First-principles data

| Crystal | Symmetry | System | expt. | Theory | Remark | Result |
|---|---|---|---|---|---|---|
| Fe₆AlGe₂ | P6̄2m, No. 189 | - | - | MACE-MPA-0 (machine-learned potential) | - | C44 44.59 GPa; ν (Hill average) 0.392; polycrystalline longitudinal sound velocity 5.138 km s⁻¹; polycrystalline shear wave velocity 2.164 km s⁻¹; Debye temperature ΘD from the average sound velocity 313.8 K |
| TmCuGe | P6₃mc, No. 186 | -2.4% strain applied along the [112̄0] axis | - | HSE | - | electronic DOS in a window of about ±0.2 eV centered on the Fermi energy 0.195 states/eV per atom; spin polarization near the Fermi level 22.06 %; maximum local spin moment 2.007 μB |
| Y₆Cu₆InGe₂ | C2/m, No. 12 | external pressure of 5 GPa | - | GGA-PBEsol | - | V/N 18 A^3/atom |
| In₆Al₂Sb₃As₅ | R3m, No. 160 | external pressure of 2 GPa | - | GGA-PBEsol | - | V/N 28 A^3/atom |
| ordered Hf₀.₇₅Zr₀.₂₅Se₂ | R3̄m, No. 166 | - | - | LDA | - | calculated minimum vertical band gap 0.203 eV |
| Au₂CuAlTe₄ | Aem2, No. 39 | external pressure of 0.5 GPa | - | PET-OMat-S (machine-learned potential) | - | V/N 29 A^3/atom |
| AgGaS2 | P3m1 | +3% uniaxial strain along [11-20] | - | GLLB-SC | doubtful: the cells may differ in a second way, such as a distortion that only some of them made, so their differences needn't come from the stated change | CBM effective mass 0.47 m_0 |
| Hf2Ir2Co2InGa | P-4m2 | P-4m2 order with 100% unlike pairs | - | GGA-PBEsol | - | V/N 15 A^3/atom |
| Al₂Mo₂AgCu₃ | P4mm, No. 99 | - | - | r²SCAN | - | electronic DOS in a window of about ±0.2 eV centered on the Fermi energy 0.411 states/eV per atom |
| SbGaO₃ | Pm3̄m, No. 221 | - | - | mBEEF | - | V/N 11 A^3/atom |
| zeta′-Au₅Sn | - | +4.5% [0001]/[11̄00] shear strain | unstrained Au5Sn (R32): band gap 0 eV (a metal, no gap) | HSE | - | calculated E_gap 0.0 eV |
| SrCa₃Pt₂Pd | R3m, No. 160 | ordered R3m structure with 25% unlike-atom pairs | - | OFR2 | doubtful: it includes the strain energy of another functional's geometry | relative energy taking the R3m atomic ordering with 50% unlike-species pairs as zero 6.820 meV/atom |
| C₅H₃ClN₂O₂ | P1, No. 1 | - | volume 11.50 Å³/atom (100 K, diffraction) | r2SCAN+D4 | - | V/N 11 A^3/atom |
| CaNi₄In₂Sn | R3̄m, No. 166 | - | - | GGA-PBEsol | without LO-TO splitting | ω_max(Γ) 248 1/cm |
| Ti₅W₄Ir | P4/mmm, No. 123 | - | - | r²SCAN | without LO-TO splitting | ω_max(Γ) 322 1/cm |
| MgZn₄STe₄ | I4̄m2, No. 119 | +4.5% strain applied along the [110] axis | - | LDA | - | CBM effective mass 0.10 m_0 |